Measurements on unstrained Au1 I1 Te2 (Pmma) find a volume of 30.24 Å³/atom (diffraction). We ran PBE+D3(BJ) on Au1 I1 Te2 in Pmma, orthorhombic (biaxially strained by +1.5% in the (010) plane) and found that its average volume per atom is 31.5 Å³/atom. When ordered LiTa0.5Nb0.5O3 in C2/m, monoclinic (uniaxially strained by -1.2% along [100]) is calculated with GGA-PBE, the calculated bandgap is 3.68 eV. When Fe2IrPd intermetallic in P4/mmm, tetragonal (biaxially strained by -1.6% in the (001) plane) is calculated with revPBE (remark: doubtful: the average over energy may be far from the value at the Fermi level itself, and can even change the other way), the density of electronic states g(E) within roughly 0.4 eV on either side of the Fermi level is 0.780 states/eV per atom. When yttrium scandium aluminum nitride (YScAlN3) in Imm2, orthorhombic (biaxially strained by -3% in the (010) plane) is calculated with PET-OMat-S (machine-learned potential), the average volume per atom is 11.3 Å³/atom. When TiMo intermetallic in Pm-3m, cubic is calculated with GGA-PBEsol, the density of electronic states g(E) within roughly 0.2 eV on either side of the Fermi level is 1.674 states/eV per atom, the Fermi-surface average of v_F is 4.306 10⁵ m/s and the E − E(Cmmm) is 51.32 meV per atom. We ran GGA-PBEsol on ordered Sn0.4Ge0.6 in Cm, monoclinic and found that its E_f is 0.04 eV atom⁻¹. When a sheet of CuF2 (+1.2% biaxial strain in its plane) is calculated with rSCAN, the magnetic moment per atom is 0.33 μB per atom. We ran revPBE+D3 on ordered Ga0.5Al0.5N in R-3m, rhombohedral (biaxially strained by +1% in the (0001) plane) and found that its energy difference ΔE with respect to the unstrained lattice is 3.684 meV per atom and its average in-plane normal stress (+ tensile, − compressive) is 6.162 GPa. We ran HSE06+D3(BJ) on NaCuO in I4/mmm (-3.6% biaxial strain in the (001) plane) and found that its calculated bandgap is 2.45 eV. In experiments on unstrained VPt3 (Pm-3m), a = 3.87 Å (diffraction). When L12 VPt3 (biaxially strained by -0.5% in the (111) plane) is calculated with GGA-PBE, the a is 3.909 angstrom, the theoretical density is 17.69 g/cm^3, the nearest-neighbor distance averaged over all atoms is 2.756 angstrom, the minimum first-shell distance around Pt is 2.756 angstrom, the d_max from Pt to its first coordination shell is 2.772 angstrom and the perpendicular strain ε_⊥ along the (111) normal is 0.361 %. When ordered Ga1.5Al0.5AsBi in Cm, monoclinic is calculated with GGA-PBEsol, the bulk modulus K is 53 GPa. When ordered Si0.25Ge0.75 in P3m1, trigonal is calculated with LDA, the average volume per atom is 21.6 Å³/atom. When CsCoCrF6 in C2/m is calculated with r²SCAN, the largest on-site spin moment is 2.880 μ_B. We ran GGA-PBEsol on Li2CdSiSe4 in I-4 (+2.4% biaxial strain in the (001) plane) and found that its perpendicular strain ε_⊥ along the (001) normal is -3.349 %. We ran r²SCAN on ordered Ge1.5Si1.5N4 in Pm, monoclinic and found that its conduction-band effective mass is 0.36 mₑ. We ran GGA-PBEsol on mercury indium aluminum telluride (HgInAlTe4) in I-4, tetragonal (uniaxially strained by -1.2% along [110]) and found that its unit-cell edge length c is 12.30 angstrom, its theoretical density is 6.229 g/cm^3, its nearest-neighbor distance averaged over all atoms is 2.684 angstrom, its minimum first-shell distance around Te is 2.631 angstrom, its d_max from Te to its first coordination shell is 2.825 angstrom and its average transverse strain is 0.287 %.